First-principles data

Task: estimate the mBEEF result for V4Ir6AlIn (I4/mmm).
Answer: density of states within about 0.4 eV of the Fermi level 0.785 states/eV per atom

Q: What does r²SCAN give for PtGe (Imm2) (in the unit cell of SnGe)?
A: The mean distance to the nearest neighbour is 2.474 Å and the mean distance from the Pt site to its 4 nearest neighbours is 2.515 Å.

Task: estimate the PBEsol result for Hg4SSe2Te (Cmmm) (in the unit cell of Eu4SSe2Te) (remark: without LO-TO splitting).
Answer: top optical phonon 121 cm⁻¹

Task: estimate the PBEsol result for ZnInAlSe3Te (P1).
Answer: mean electron mass 0.13 electron masses

Task: estimate the r²SCAN result for Zr3SiO (Cmcm).
Answer: lattice constant a 3.509 Å, lattice constant b 11.05 Å, lattice constant c 8.505 Å, density 6.398 g/cm³ and mean distance to the nearest neighbour 2.377 Å

Task: estimate the GW (G₀W₀@PBE) result for ScSeCl (F-43m).
Answer: onset of strong absorption (10 per μm) 3.380 eV, reflectance at 589 nm 22.10 %, refractive index at 589 nm 2.774, extinction coefficient at 589 nm 0.000, refractive index at 193 nm 1.025 and extinction coefficient at 193 nm 1.233

Task: estimate the r2SCAN+D3(BJ)-ATM result for AuCu (I41/amd).
Answer: volume 15 Å³ per atom
As measured, AuCu (P4/mmm) has a volume of 14.39 Å³/atom (diffraction).

Task: estimate the r²SCAN result for MgBeGe2As4 (I-4).
Answer: density 4.475 g/cm³, mean distance to the nearest neighbour 2.368 Å, lattice constant a 5.635 Å, lattice constant c 11.18 Å and mean distance from the As site to its 4 nearest neighbours 2.437 Å

Q: What does MS1 give for WTaAl2 (Cmmm)?
A: The density of states within about 0.2 eV of the Fermi level is 0.592 states/eV per atom and the mean Fermi velocity is 5.443 10⁵ m/s.

Q: What does PBEsol give for chalcopyrite ZnSnP2 (I-42d)?
A: The energy of formation is -0.2 eV per atom.
Experiment gives it a formation enthalpy of -86.6 kJ/mol.

Task: estimate the GLLB-SC result for Pb3Cl3I2Br (R3).
Answer: hole mass (harmonic mean over directions) 1.081 m_e

Task: estimate the r2SCAN+SOC result for La3ScS4 (Cmmm).
Answer: volume 24 Å³ per atom

Q: What does LDA give for Ag3Si (C2/m)?
A: The density of states within about 0.4 eV of the Fermi level is 0.329 states/eV per atom.

Task: estimate the PBEsol result for CuBiZrS4 (Imma) (at p = 2 GPa) (remark: without LO-TO splitting).
Answer: top optical phonon 357 cm⁻¹

Task: estimate the HSE06 result for MgHfZn2 (Fm-3m).
Answer: elastic constant C44 68.88 GPa, Poisson's ratio (Hill average) 0.248, longitudinal speed of sound in a polycrystal 4.435 km/s, transverse speed of sound in a polycrystal 2.566 km/s and elastic Debye temperature 326.4 K

Task: estimate the PBEsol result for LaScPt2Zn (I-4m2) (-1.5% biaxial strain parallel to (001)).
Answer: density of states within about 0.2 eV of the Fermi level 0.683 states/eV per atom, energy relative to the unstrained cell 3.791 meV/atom and mean in-plane stress, positive in tension -2.043 GPa